Simulation summary

Calculations on a Se_S× center (site 3 of 3) in In5GaSe3S3 (space group P1) (36-atom cell, from the pure elements) with r2SCAN (remark: doubtful: it includes the strain energy of another functional's geometry) yield a defect formation enthalpy ΔHf of 0.1 eV.
Calculations on Ni2H (space group P-3m1) with r2SCAN+rVV10 yield a near-Fermi-level density of states (DOS, window half-width ≈ 0.2 eV) of 1.161 states/eV per atom, a Fermi-surface average of vF of 2.188 10⁵ m/s, a DOS spin polarization near EF of -68.87 % and a maximum local spin moment of 0.394 μB.
With r2SCAN, we obtain for Mg12Zn2AlGa (space group P4/mmm) a volume per atom of 20 Å^3/atom.
With PET-MAD-S 1.6 (machine-learned potential), we obtain for Rh6CuAl5 (space group Cmmm) a lowest Γ-point phonon frequency excluding acoustic modes (imaginary reported as negative) of 108.2 1/cm.
Measurements on GeS (orthorhombic layered, Pnma) find an ionisation energy of 5.74 eV (XPS). With r2SCAN+rVV10, we obtain for a sheet of GeS (space group P63mc) (2 layers) (remark: doubtful) an IP of 6.4 eV.
With HSE06, we obtain for Hf2S3 (010) (space group C2/m) (15.9 Å film) (remark: doubtful: it includes the strain energy of another functional's geometry) a specific surface energy of 0.7 J m⁻².
With HSE06, we obtain for FeCoNi4 (110) (space group Pmm2) (6.0 Å film) a work function Φ of 4.4 eV.
Calculations on a Sb_Te× center (3-fold site) in a sheet of Bi2Sb2Se3Te3 (20-atom cell) with HSE06 yield a thickness between the outermost atoms of 7.804 Å, an average nearest-neighbor outward relaxation at the defect site of -0.101 Å and a maximum host-atom displacement of 0.394 Å.
Calculations on a Va_Te× center (site 1 of 6) in MgCdZn4Te6 (space group P3m1) (48-atom cell) with PBEsol yield a computed maximum gap around the Fermi energy of 0.767 eV and a computed occupied-unoccupied gap of 0.767 eV.
With LDA, we obtain for Y2Pt5Cu5 (space group Pmmm) a near-Fermi-level density of states (DOS, window half-width ≈ 0.4 eV) of 0.389 states/eV per atom.
Calculations on Hf6GaSb2 (space group P-62m) with r2SCAN yield a cell parameter a of 7.516 Å, a lattice constant c of 3.879 Å, a ρ of 12.11 g/cm3, a ⟨dNN⟩ of 2.832 Å and a closest atom–atom distance of 2.666 Å.
With WC, we obtain for Cm3CdO4 (space group Pm-3m) (remark: not the ground state) a magnetic moment of 2.5 μB per atom.